At the DFT-r2SCAN level, ordered Zn₀.₅Cd₀.₅P₄ [P1̄] (remark: doubtful: it includes the strain energy of another functional's geometry) shows an enthalpy of formation of -0.13 eV/atom.

At the r²SCAN+D3(BJ) level, In₄TeSe₂S [P3m1] shows an enthalpy of formation of -0.61 eV/atom.

According to PET-OMat-S (machine-learned potential), NdCuSi [P4/nmm] has an enthalpy of formation of -0.57 eV/atom.

At the DFT-HSE06 level, PbHfN2 [P4/nmm] shows an enthalpy of formation of -0.78 eV/atom.

At the DFT-PBEsol level, LaTiNi [Pnma] shows an enthalpy of formation of -0.14 eV/atom.

According to PET-OMat-S (machine-learned potential), WCo₂ [C2/m] has an enthalpy of formation of 0.02 eV/atom.

At the DFT-r2SCAN level, Ti2WFe3 [P4/mmm] (remark: doubtful) shows an enthalpy of formation of -0.06 eV/atom.

According to DFT-PBEsol, cubic Laves phase ZrMn₂ has an enthalpy of formation of -0.23 eV/atom. Experiment gives ZrMn2 (P63/mmc) a formation enthalpy of -66.6 kJ/mol (high-temperature drop calorimetry).

According to MACE-MPA-0 (machine-learned potential), Ta5RuGe2 [P-4m2] has an enthalpy of formation of -0.25 eV/atom.

At the LAK level, Cs3TaO4 [Imm2] shows an enthalpy of formation of -2.51 eV/atom.

According to rVV10+SOC, BaSi2 [P6/mmm] has an enthalpy of formation of -0.32 eV/atom. Experiment gives BaSi2 (Pnma) a formation enthalpy of -140 kJ/mol (powder, Knudsen effusion vapour pressures).

At the PET-OMat-S (machine-learned potential) level, ordered ScSi₁.₅Ge₀.₅ [Pm] shows an enthalpy of formation of -0.53 eV/atom.

According to DFT-r2SCAN, AgInAl₂O₄ [P6̄m2] has an enthalpy of formation of -2.33 eV/atom.

According to DFT-r2SCAN, Zr₃Fe₂Cu [P4/mmm] has an enthalpy of formation of -0.04 eV/atom.

At the AM05 level, Zr2PdNiCu2In2 [P-4m2] (remark: doubtful: it includes the strain energy of another functional's geometry) shows an enthalpy of formation of -0.44 eV/atom.

At the DFT-HSE06 level, NaMgBiI6 [P312] shows an enthalpy of formation of -1.00 eV/atom.

According to DFT-PBEsol, D022-TiNi₃ has an enthalpy of formation of -0.44 eV/atom. As measured, TiNi3 (P63/mmc) has a formation enthalpy of -140.3 kJ/mol.

At the DFT-r2SCAN level, ordered InSe₁.₂₅S₀.₇₅ [Cm] (Cm site ordering, fraction of unlike pairs = 33%) (remark: doubtful: it includes the strain energy of another functional's geometry) shows an enthalpy of formation of -0.52 eV/atom.

At the DFT-HSE06 level, TaTiVMo5 [I4mm] shows an enthalpy of formation of -0.10 eV/atom.

According to DFT-r2SCAN, HfVAl2N2 [Amm2] has an enthalpy of formation of -0.61 eV/atom.

At the TM level, YZnSb [P63/mmc] (remark: doubtful: it includes the strain energy of another functional's geometry) shows an enthalpy of formation of -0.62 eV/atom.

According to r²SCAN+D3(BJ), Te2SbAsCl2 [Cm] has an enthalpy of formation of -0.47 eV/atom.

At the DFT-r2SCAN level, ordered CdSe₀.₇₅Te₀.₂₅ [R3m] shows an enthalpy of formation of -0.69 eV/atom.

At the DFT-r2SCAN level, TiSiC₂ [R3m] (R3m site ordering, fraction of unlike pairs = 38%) shows an enthalpy of formation of -0.26 eV/atom.